First-principles data

Task: estimate the HSE06 result for SrPtO3 [Imma] (biaxially strained by +2% in the (100) plane, cell otherwise fixed).
Answer: calculated smallest direct gap 1.388 eV, E_strained − E_unstrained 13.15 meV/atom and average in-plane stress (σ_xx + σ_yy)/2 (tensile > 0) 8.126 GPa

Task: estimate the M06-SX result for ordered Mg0.5Zn0.5S0.25Te0.75 [Pm].
Answer: calculated smallest direct gap 1.625 eV

Task: estimate the PBEsol result for AgInAt4 [I-4].
Answer: calculated smallest direct gap 1.021 eV

Q: What does GLLB-SC give for NaScO2 [P63/mmc]?
A: The calculated smallest direct gap is 7.619 eV.

Q: What does LDA give for Te2Se [R3m] (at 1 gigapascals)?
A: The calculated smallest direct gap is 0.588 eV.

Q: What does evGW0@r2SCAN give for ordered Cd0.25Zn0.75Se0.5Te0.5 [P3m1]?
A: The calculated smallest direct gap is 1.081 eV.

Q: What does HSE06 give for Ba4BiAsO8 [Cmmm] (-1.5% [100] uniaxial strain)?
A: The calculated smallest direct gap is 3.287 eV, the E_strained − E_unstrained is 1.549 meV/atom and the tension-positive uniaxial stress is -2.014 GPa.

Q: What does HSE06 give for LaCO3F [P-62m] (applied [0001]–[11-20] shear of +2.4%)?
A: The calculated smallest direct gap is 7.032 eV.

Q: What does r2SCAN give for SrScAgSe3 [Cmcm]?
A: The calculated smallest direct gap is 1.446 eV.

Task: estimate the HSE06+D3(BJ) result for silicon phosphide [C2/m] (+3% [010] uniaxial strain).
Answer: calculated smallest direct gap 0.958 eV, E_strained − E_unstrained 8.598 meV/atom and tension-positive uniaxial stress 4.720 GPa
Experiment gives unstrained SiP (Cmc21) a band gap of 1.71 eV.

Q: What does GW (G0W0@r2SCAN) give for Rb3Al2GaBi3H3 [R3] (under uniaxial strain of +3% in the [1-100] direction, other dimensions fixed)?
A: The calculated smallest direct gap is 0.787 eV.

Q: What does PBEsol give for ZrTi2Ni3Si3 [P3m1] (keeping the ZrTi2Pt3Si3 lattice)?
A: The calculated smallest direct gap is 0.947 eV.

Task: estimate the HSE06 result for BeAg2GeS4 [I-4] (applied [110]–[001] shear of +1.12%).
Answer: calculated smallest direct gap 2.698 eV

Q: What does SOGGA give for CaSn2Br6 [R-3m] (keeping the CaPb2Br6 lattice)?
A: The calculated smallest direct gap is 2.105 eV.

Task: estimate the SCAN+rVV10 result for HfSiC2 [R3m].
Answer: calculated smallest direct gap 1.580 eV

Task: estimate the r2SCANh result for NbRhSn half-Heusler.
Answer: calculated smallest direct gap 1.640 eV